Simulation summary

At the LDA level, rhombohedral AuAlO2 in R-3m shows a Debye temperature from elastic constants of 430.9 K.
According to GGA-PBEsol, tetragonal Cu2PbGeS4 in I-4 (-2.4% biaxial strain in the (001) plane) has a minimum optical phonon frequency ω_min at the Γ point (imaginary modes negative) of 26.20 cm⁻¹.
According to WC, tetragonal MgGeO2 in P4/nmm has an electron effective mass of 0.44 m₀.
At the GGA-PBE level, rhombohedral Li2NbPO6 in R3 shows an electron effective mass of 1.63 m₀.
According to PW91, tetragonal TaSbO5 in I4mm has an electron effective mass of 0.82 m₀.
According to GGA-PBE, cubic RuMnCoSi in F-43m has an average volume per atom of 12.2 Å³/atom.
According to rigid-ion Morse (force field), BaSrTi2O6 in P4mm (+2.4% uniaxial strain along [100], other dimensions held) (remark: without LO-TO splitting) has a maximum zone-center phonon frequency (no LO-TO splitting) of 686 cm⁻¹.
When AlCo (Pm-3m) is measured, the density is 6.1 g/cm³ and a = 2.86 Å (CsCl type). According to GGA-PBEsol, B2 AlCo in Pm-3m has a crystal density of 6.294 g/cm3, a mean distance to the closest neighbouring atom of 2.451 Å, an a-axis length of 2.830 Å and a mean distance between the cobalt site and the 8 closest atoms of 2.451 Å.
Experimentally, unstrained CuGaO2 (R-3m) has a volume of 11.32 Å³/atom (diffraction). According to rev-vdW-DF2, CuGaO2 in Cmc21 (+1.5% biaxial strain in the (001) plane) has an average volume per atom of 12.2 Å³/atom.
When NiSi2 (Fm-3m) is measured, the volume is 13.17 Å³/atom (diffraction). According to MACE-MPA-0 (machine-learned potential), trigonal NiSi2 (nickel disilicide) in P-3m1 has an average volume per atom of 12.8 Å³/atom.
Experimentally, BN (hexagonal (layered), P63/mmc) has a smallest direct gap of 6.42 eV (film, 300 K, photocurrent excitation spectroscopy). At the HSE06@PBE level, BN in F-43m (at 3 GPa) shows a calculated direct band gap of 10.59 eV.
At the MACE-MPA-0 (machine-learned potential) level, monoclinic Sc2AlGaO6 in Cm shows a bulk modulus B_0 of 146 GPa.
At the GGA-PBEsol level, monoclinic CoMnV2O7 in C2 shows an electronic density of states near the Fermi level (within about 0.4 eV) of 0.496 states/eV per atom, a degree of spin polarisation around E_F of -47.04 % and a largest on-site spin moment of 3.604 μ_B.
At the GGA-PBEsol level, orthorhombic InNa3Se2 in Pmmm shows an average volume per atom of 30.9 Å³/atom.
At the revTPSS level, cubic Sc3BBi in Pm-3m shows an electronic density of states near the Fermi level (within about 0.2 eV) of 0.523 states/eV per atom.
At the PBE0@PBE level, trigonal ordered ZnS0.875Se0.125 in P3m1 (+3% uniaxial strain along [0001], other dimensions held) shows a calculated energy gap of 3.37 eV.
According to GGA-PBE, tetragonal Ba2ZrRuO6 in P4/mmm has an electronic density of states near the Fermi level (within about 0.2 eV) of 0.274 states/eV per atom and a degree of spin polarisation around E_F of -44.65 %.
At the SCAN level, R8 Ge in R-3 shows an electronic density of states near the Fermi level (within about 0.2 eV) of 0.091 states/eV per atom.
According to r²SCAN, monoclinic sodium nickel oxide (-1.2% biaxial strain in the (001) plane) has a maximum distance from O to its first-shell neighbors of 1.892 Å and a lattice strain Δd/d_0 of the (001) planes of 0.769 %.
At the GGA-PBE level, elpasolite Cs2LiYCl6 in Fm-3m (-2.4% uniaxial strain along [001]) (remark: without LO-TO splitting) shows a maximum zone-center phonon frequency (no LO-TO splitting) of 269 cm⁻¹.
At the GGA-PBE level, VO2 in Pnma shows a magnetic moment per atom of 0.33 μ_B/atom.
According to PET-MAD-S 1.6 (machine-learned potential), HfGeN2 in P4/mmm has an elastic tensor component C44 of 75.77 GPa, a ν_VRH of 0.280, an aggregate compressional wave velocity V_P of 6.041 km s⁻¹, an isotropic aggregate V_S of 3.339 km s⁻¹ and a Debye temperature from elastic constants of 488.9 K.
According to GGA-PBEsol, monoclinic PdNi3Pt2Si2 in Pm has an avg. 1NN shell distance (Pt site) of 2.586 Å.
At the PET-MAD-S 1.6+D3(BJ) (machine-learned potential) level, cubic Ba2SnPbO6 in Fm-3m shows an average volume per atom of 14.9 Å³/atom.